Computed values

GGA-PBEsol gives PtBi in P63/mmc (on the lattice of PtSn) an average DOS within approximately ±0.2 eV of the Fermi level of 0.421 states/eV per atom, an average Fermi velocity of 8.848 10⁵ m/s, an isotropically averaged Drude plasma energy of 7.356 eV, an intraband plasma energy for polarisation parallel to the basal plane of 7.595 eV, a c-axis Drude plasma frequency of 6.853 eV and a direction-averaged ρλ of 9.436 10⁻¹⁶ Ω m².

LDA gives Na2GeO3 in Cmc21 (at 15 GPa) an average volume per atom of 11.1 Å^3/atom. Measurements on Na2GeO3 (Cmc21) at ambient pressure find a volume of 13.83 Å³/atom (diffraction).

HSE06+D3(BJ) predicts that ordered Ge0.25Si0.75O2 in P3, no. 143 (+0.8% uniaxial strain along [0001]) has a calculated bandgap energy of 6.59 eV.

GGA-PBEsol gives Na2SrCdSb2 in Pmc21 (remark: doubtful: the gap is so narrow that the bands may be inverted) an electron effective mass m* of 0.04 m_e.

GGA-PBEsol gives InSb an average volume per atom of 34.7 Å^3/atom. Measurements on it find a volume of 33.98 Å³/atom (diffraction).

GGA-PBE gives GaN (+1.2% biaxial strain in the (11-20) plane) an E_strain of 3.653 meV/atom and a mean in-plane normal stress in the tension-positive convention of 4.232 GPa.

LAK predicts that Tc2N in P63/mmc, no. 194 has an average DOS within approximately ±0.2 eV of the Fermi level of 0.488 states/eV per atom.

GGA-PBE gives SrRuO3 in I4/mcm, no. 140 (+2% uniaxial strain along [001]) an average transverse strain of -0.580 %.

LDA gives hexagonal close-packed La (-2.4% uniaxial strain along [11-20]) an average volume per atom of 34.9 Å^3/atom. When unstrained La (Fm-3m) is measured, the volume is 37.13 Å³/atom (diffraction).

PET-OMAD-S (machine-learned potential) gives CsInS2 in I-42d, no. 122 an enthalpy of formation of -0.94 eV per atom.

GW (G0W0 from PBE) gives antifluorite Li2Te (at 1 GPa) a calculated bandgap energy of 3.69 eV.

GGA-PBEsol predicts that Hf3ZrCN3 in R3m, no. 160 (+1% uniaxial strain along [0001]) has an average DOS within approximately ±0.2 eV of the Fermi level of 0.290 states/eV per atom.